According to r²SCAN, KTbTe2 (space group R-3m) has an energy of the cheapest swap of two unlike atoms of 2.34 eV. At the optB86b-vdW level, Bi₂O₂Se (space group I4/mmm) shows a volume of 18.7 Å³ per atom. Experiment gives it a volume of 18.49 Å³/atom (diffraction). According to the study of a defect (r2SCAN, against HSE06's band edges), Cr on Zr's site in MgZrO3 (space group R3c) has a defect's formation energy in mid-gap, under the growth that favours it of 0.40 eV. At the BEEF-vdW, on RPBE's structures level, TaNiB(111) surface (space group Cmcm) shows an adsorption energy of H by BEEF-vdW of -0.62 eV, an adsorption energy of CO by BEEF-vdW of -1.58 eV and an adsorption energy of H less that of CO by BEEF-vdW of 0.96 eV. According to r2SCAN+D4, Sm₂(SeO₃)₃ (space group P-1) (remark: 4f moments left out) has a net magnetic moment of 0.00 μB per atom. At the r2SCAN+U level, Ba₇FeTi₂₀O₃₆ (space group Cm) shows a largest atomic moment of 3.38 μB and a magnetisation of 0.00 T. At the r²SCAN level, ScZrGe4 (space group Amm2) shows a density of 6.45 g/cm³, an energy above competing phases of -1 meV/atom, a cohesive energy of 4.82 eV/atom and a states at Fermi level of 0.27 per eV per atom. According to HSE06, Cd₃ZnS₄ (space group P-43m) has a volume of 24.0 Å³ per atom. According to r²SCAN, CaMgCu₄ (space group F-43m) has a calculated band gap of 0.00 eV. According to HSEsol, PbMg₃Cd₈Zn₄Te₁₆ (space group I-4) has a net magnetic moment of 0.00 μB per atom. At the r2SCAN+rVV10 level, CuAlTeS(11-1) surface (space group Cc) shows a surface energy of 0.61 J/m². At the a learned potential (on structures that it relaxed and DFT didn't) level, CrTaO₄ (space group I4₁md) (ion: H, by: interstitial, directions: 3) shows a migration barrier for interstitial H in all three directions, by a learned potential of 1.132 eV.